Computed values

C4SiV2Zr [P3m1, No. 156], in the ZrMo2SiC4 lattice by HSE => net magnetic moment μ 0.25 μB/atom
CuO3Si [Pmma, No. 51] by r2SCAN+D3(BJ) (remark: not the ground state) => net magnetic moment μ 0.20 μB/atom
MoS2Te2Ti [P-6m2, No. 187], in the HfMoS2Te2 lattice by LDA => net magnetic moment μ 0.03 μB/atom
MnRh2Y [P4/mmm, No. 123] by MVS => net magnetic moment μ 1.20 μB/atom
CuMgMnPt [F-43m, No. 216] by LDA (VWN) (remark: not the ground state) => net magnetic moment μ 0.99 μB/atom
RbCrSe2O8 [P-3], spins 120° spiral by GGA-PBEsol => net magnetic moment μ 0.00 μB/atom
BaCrO6P [P312, No. 149] by HSE => net magnetic moment μ 0.11 μB/atom
TiCo7 [P-6m2] by v2-sregTM (remark: doubtful) => net magnetic moment μ 1.09 μB/atom
CaNiO2 [P4/mmm, No. 123], at a pressure of 4 GPa by LDA (remark: doubtful) => net magnetic moment μ 0.12 μB/atom
Ba3FeMn2O9 [P3m1, No. 156] by HSE => net magnetic moment μ 0.27 μB/atom
CoTa [Pm-3m, No. 221] by mBEEF (remark: not the ground state) => net magnetic moment μ 0.92 μB/atom
Mn2Zn5Ga [Pbam] by r²SCAN => net magnetic moment μ 0.76 μB/atom
ilmenite NiO3Ti, +2% [0001] uniaxial strain, lateral dimensions fixed by r²SCAN => net magnetic moment μ 0.40 μB/atom [experiment: unstrained NiO3Ti (R-3): saturation moment per atom = 0.446 μB (in a saturating field, 1.5 K, pulsed-field magnetisation)]
FeO4Y2 [I4/mmm, No. 139], at a pressure of 4 GPa by GGA-PBEsol => net magnetic moment μ 0.36 μB/atom
As2CuTb [P4/nmm, No. 129] by r²SCAN => net magnetic moment μ 1.52 μB/atom
Ca2EuSn4 [Immm, No. 71] by r²SCAN => net magnetic moment μ 1.01 μB/atom
rutile O2V [P4_2/mnm, No. 136], +1.2% uniaxial deformation along [110] by vdW-DF-cx => net magnetic moment μ 0.33 μB/atom
FeNa3O4 [I4/mmm, No. 139] by GGA-PBEsol (remark: not the ground state) => net magnetic moment μ 0.62 μB/atom
Fe7Al [Fm-3m], on the lattice of Ni7Al by r²SCAN => net magnetic moment μ 2.21 μB/atom
BaCrS2 [P4/nmm, No. 129] by GGA-PBEsol => net magnetic moment μ 0.99 μB/atom
Al2CoCu6Ru3 [Cm, No. 8], +1.5% uniaxial deformation along [010] by GGA-PBEsol => net magnetic moment μ 0.17 μB/atom
Ir5MnV4 [P4/mmm, No. 123] by GGA-PBEsol => net magnetic moment μ 0.09 μB/atom
CrPtRh6 [P4/mmm, No. 123] by AM05 => net magnetic moment μ 0.08 μB/atom
Co2Pt [Cmcm, No. 63], -3.6% [100] uniaxial strain, lateral dimensions fixed by r2SCAN+rVV10 => net magnetic moment μ 1.38 μB/atom
CsFeSb [P4/nmm, No. 129], at a pressure of 2 GPa by GGA-PBEsol => net magnetic moment μ 0.00 μB/atom
Al4CoU [P-62m, No. 189] by PBEsol+SOC (remark: doubtful) => net magnetic moment μ 0.19 μB/atom
AlGd3O [P-4m2, No. 115], at a pressure of 3 GPa by GGA-PBEsol => net magnetic moment μ 0.00 μB/atom
Br5Cs2MoO [I4mm, No. 107] by GGA-PBEsol => net magnetic moment μ 0.11 μB/atom
MgO3V [Cmcm, No. 63], ε_biax = +1.6% in the (100) plane by CAM-B3LYP => net magnetic moment μ 0.20 μB/atom
Cu3MnNiPd4 [Fmm2, No. 42], at a pressure of 6 GPa by HSE => net magnetic moment μ 0.62 μB/atom
GaVZn [P6_3/mmc, No. 194] by PBEsol+SOC => net magnetic moment μ 0.34 μB/atom
BaO6Ru2Sr [Imm2, No. 44] by GGA-PBEsol => net magnetic moment μ 0.33 μB/atom